Calculations on Si2 Ta1 Ti2 [P4/mbm] with DFT-HSE06 yield a density of states within about 0.2 eV of the Fermi level of 0.319 states/eV per atom, a shear modulus (Hill average) of 119.7 GPa, a Young's modulus (Hill average) of 294.4 GPa, an elastic constant C11 of 388.9 GPa, an elastic constant C12 of 96.57 GPa and an elastic constant C13 of 120.0 GPa.

With DFT-r2SCAN, we obtain for Ge1 O4 Si1 [Cmmm] ((001) plane strained biaxially by -3%, remaining dimensions unchanged) a mean distance to the nearest neighbour of 1.765 Å, a shortest distance from Ge to its first shell of neighbours of 1.837 Å and a longest distance from Ge to its first shell of neighbours of 1.848 Å.

Calculations on Ca1 Cu1 F4 [P21/c] with DFT-HSE06 yield a lowest optical phonon at the zone centre (negative if imaginary) of 57.59 cm⁻¹.

Calculations on P5 Ta3 [Cmcm] (+3% equibiaxial strain in (010)) with DFT-r2SCAN yield a density of states within about 0.4 eV of the Fermi level of 0.464 states/eV per atom, an energy relative to the unstrained cell of 19.63 meV/atom and a mean in-plane stress, positive in tension of 5.301 GPa.

Calculations on Ca3 N6 W2 [I4/mmm] with AM05 yield a density of states within about 0.4 eV of the Fermi level of 0.094 states/eV per atom.

With GFN1-xTB (tight binding), we obtain for Ga1 In1 N2 [P-4m2] (-2% equibiaxial strain in (100)) an energy relative to the unstrained cell of 6.080 meV/atom and a mean in-plane stress, positive in tension of -3.356 GPa.

With DFT (LDA), we obtain for Be1 Mg1 Se2 [P-4m2] a bulk modulus of 65 GPa.

With DFT-r2SCAN, we obtain for La2 Sb1 [P4/nmm] a volume of 33.5 Å³/atom. When La2 Sb1 (I4/mmm) is measured, the volume is 32.32 Å³/atom (diffraction).

Calculations on Ca1 O6 Te1 Zr1 [P312] with DFT-r2SCAN yield a density of 4.778 g/cm³, a mean distance to the nearest neighbour of 2.005 Å, a lattice constant a of 5.372 Å, a lattice constant c of 4.936 Å and a mean distance from the Zr site to its 6 nearest neighbours of 2.103 Å.

With r2SCAN+rVV10, we obtain for Hf1 Pd3 [Pm-3m] a density of states within about 0.2 eV of the Fermi level of 0.166 states/eV per atom and a mean Fermi velocity of 3.874 10⁵ m/s.

Calculations on Al2 Fe1 Rh3 [P4/mmm] (under uniaxial strain of +3% in the [100] direction) with SevenNet-l3i5 (machine-learned potential) yield an energy relative to the unstrained cell of 2.283 meV/atom and a uniaxial stress, positive in tension of 1.732 GPa.

Calculations on CsRbSrCaAs2 [Pmm2] with DFT-PBEsol yield a highest zone-centre vibration of the computed cell of 202.3 cm⁻¹ and an energy of mixing from Rb2SrCaAs2 and Cs2SrCaAs2 in the P-4m2 structure of 2.373 meV/atom.

With DFT-HSE06, we obtain for C1 Ga1 Mn2 [C2/m] (remark: doubtful) a formation energy of 0.17 eV/atom.

Calculations on AlB6N4P3 [R3m] (+3% biaxial strain in the (0001) plane) with DFT-PBEsol yield a volume of 9.5 Å³/atom.

Calculations on Fe1 In1 Pt2 [P4/mmm] with WC (remark: not the ground state) yield a magnetic moment of 0.85 μB/atom.

Calculations on Pb1 Se2 Te2 Zn3 [Cm] with PET-OMAD-S (machine-learned potential) yield a volume of 28.5 Å³/atom.

Calculations on Ca1 S2 Sr1 [R-3m] with DFT-PBEsol yield an elastic Debye temperature of 386.1 K.

With DFT-r2SCAN, we obtain for vanadium monoselenide (VSe) [Pnma] (remark: doubtful) a resistivity at 300 K of 64.0 μΩ cm.

Calculations on Ta4AlGa3B4 [Cm] with DFT-PBEsol (remark: doubtful: it relaxed to a cell whose proportions differ from the given one's by over 8%) yield a density of states within about 0.4 eV of the Fermi level of 0.357 states/eV per atom, a shear modulus (Hill average) of 120.8 GPa, a Young's modulus (Hill average) of 302.1 GPa, a highest zone-centre vibration of the computed cell of 837.6 cm⁻¹, an energy of mixing from TaAlB and TaGaB in the Cmcm structure of -1.602 meV/atom and a Poisson's ratio (Hill average) of 0.251.

With DFT-PBEsol, we obtain for Be2 S3 Se1 Zn2 [Pm] a bulk modulus of 82 GPa.

Calculations on F6 Ge1 Li1 Na1 [P312] with DFT-PBEsol yield a calculated smallest direct gap of 6.346 eV.

With DFT-PBEsol, we obtain for MgZnSSe [P-4m2] (+1% biaxial strain in the (001) plane) a calculated band gap of 2.03 eV.

With DFT-PBEsol, we obtain for Al2 N3 Sc1 [P-6m2] (under uniaxial strain of +1.5% in the [1-100] direction) a volume of 11.1 Å³/atom.

Calculations on Cl4 Cs1 Mg1 Rb1 [I4mm] with DFT-HSE06 yield a calculated band gap of 6.22 eV.

Calculations on Hg1 K2 S1 Se3 Si1 [Cm] with PET-MAD-S 1.6 (machine-learned potential) yield a formation energy of -0.89 eV/atom.

Calculations on Al4 Co6 Ti1 Zr1 [I4/mmm] with DFT-PBEsol yield an energy of mixing from TiCo3Al2 and ZrCo3Al2 in the P4/mmm structure of 21.33 meV/atom, a Poisson's ratio (Hill average) of 0.314, a longitudinal speed of sound in a polycrystal of 6.512 km/s, a transverse speed of sound in a polycrystal of 3.389 km/s and an elastic Debye temperature of 489.1 K.

Calculations on B1 In1 P2 [R3m] with DFT-HSE06 yield a calculated band gap of 0.62 eV.

Calculations on Mn4GaAl [Cmmm] (-3.6% biaxial strain in the (001) plane, other dimensions held) with DFT-HSE06 yield a calculated band gap of 0.00 eV.

With DFT (LDA), we obtain for Mo1 Pt3 [P4/mmm] a formation energy of -0.29 eV/atom.

With DFT-r2SCAN, we obtain for V2MoCr [F-43m] (-1.5% biaxial strain in the (001) plane) (remark: without LO-TO splitting) a highest zone-center phonon of 325 cm-1.

With DFT-PBEsol, we obtain for D019 Fe3Sn (under uniaxial strain of +0.5% in the [1-100] direction) a volume of 13.2 Å³/atom. In experiments on unstrained Fe3Sn (P63/mmc), the volume is 13.98 Å³/atom (diffraction).

With DFT (LDA), we obtain for Ga1 Rh7 [Fm-3m] (in the unit cell of Co7Ga) a calculated band gap of 0.00 eV.